First-principles data

Nb2 Ni2 Sn1 in No. 65 | DFT-r2SCAN | volume: 15.5 Å³/atom
TlCd3(CO3)4 in R32 | DFT-r2SCAN | volume: 12.3 Å³/atom
Li2PaNpN4 in I-4m2 | DFT-r2SCAN | volume: 13.5 Å³/atom
LaCe2Pd4Si4 in Immm | DFT-r2SCAN | volume: 20.1 Å³/atom
Hf1 N1 Pd1 Ti2 in No. 123 | DFT-r2SCAN | volume: 14.7 Å³/atom
Ni1 Pd3 in No. 139 | DFT-r2SCAN | volume: 14.1 Å³/atom
As1 Ge1 P1 in No. 1 | r2SCAN+rVV10 | volume: 22.4 Å³/atom
Bi2TiO5 in Cmc21 | DFT-r2SCAN | volume: 15.5 Å³/atom
S1 Sc6 Se2 in No. 14 | DFT-r2SCAN | volume: 20.9 Å³/atom
zeta′-Au5Sn | DFT-r2SCAN | volume: 18.4 Å³/atom [lab value: volume 17.88 Å³/atom (diffraction)]
YSc2ZrAs4 in P2/m | DFT-r2SCAN | volume: 21.4 Å³/atom
F12 Mg3 Pb1 Rb4 in No. 229 | DFT-r2SCAN | volume: 15.3 Å³/atom
Sc3Zr3FeBi2 in P-62m | DFT-r2SCAN | volume: 22.4 Å³/atom
P4 W5 in No. 87 | DFT-r2SCAN | volume: 15.7 Å³/atom
Co1 O4 P1 in No. 4 | r2SCAN+U | volume: 15.3 Å³/atom
Ag2AlSbS4 in P1 | DFT-r2SCAN | volume: 22.9 Å³/atom